DFT results

When the (110) face of FePt4Pd4 intermetallic in I4/mmm, tetragonal (5.8 Å film) is calculated with EAM (force field), the surface energy is 1.72 J/m^2. When the (10-10) face of PdNiIn3 intermetallic in P-3m1, trigonal (7.7 Å film) is calculated with LDA (remark: doubtful: it includes the strain energy of another functional's geometry), the surface energy is 1.53 J/m^2. We ran PBEsol on Co6BSiGe in P-6, hexagonal and found that its crystallographic density Dx is 8.533 g cm⁻³, its avg. NN distance rNN is 2.192 angstrom, its lattice constant a is 6.276 angstrom, its c-axis length is 2.654 angstrom, its mean separation ⟨d⟩ between silicon and its 11 closest neighbors is 2.407 angstrom and its mean separation ⟨d⟩ between germanium and its 11 closest neighbors is 2.453 angstrom. When the iron palladium oxide FePd2O6 in P-31m, trigonal is calculated with v2-sregTM, the maximum local spin moment is 1.753 Bohr magnetons. We ran PBEsol on Sc2ZrCo3 intermetallic in P4/mmm, tetragonal and found that its volume per atom is 15.0 Å3/atom. We ran r2SCAN on a neutral vacancy on the Ac sublattice in a sheet of Ac2SiBr2 (35-atom cell) and found that its maximum local spin moment is 0.307 Bohr magnetons. When MgNiSi in P4/nmm is calculated with HSE06, the electronic density of states near the Fermi level (within about 0.4 eV) is 0.379 states/eV per atom. We ran PET-OMat-S (machine-learned potential) on a neutral vacancy on the Ru sublattice in URuGa5 intermetallic in P4/mmm, tetragonal (28-atom cell, from the pure elements) and found that its E_form is 1.69 eV. As measured, CuSbS2 (Pnma) has an optical gap of 1.4 eV (taken as an indirect edge, at an unstated temperature, by diffuse reflectance, on a powder). We ran sX-LDA on the (110) face of CuSbS2 in C2/c, monoclinic (14.7 Å film) and found that its calculated E_gap is 0.71 eV. We ran SevenNet-0+D3(BJ) (machine-learned potential) on the titanium tin platinum sulfide TiSnPtS6 in R3, rhombohedral (remark: doubtful: it relaxed to a cell whose proportions differ from the given one's by over 8%) and found that its E_f is -0.78 eV per atom. When the (110) face of ordered W0.5Mo0.5Ge2 in P4/mmm, tetragonal (7.0 Å film) is calculated with r2SCAN, the surface energy is 1.81 J/m^2. When the (100) face of cesium gold germanide Cs3AuGe4 in Pmmn, orthorhombic (17.8 Å film) is calculated with HSE06, the avg. NN distance rNN is 2.933 angstrom, the geometric slab thickness excluding atomic radii is 17.21 angstrom and the minimum nearest-neighbour distance is 2.537 angstrom.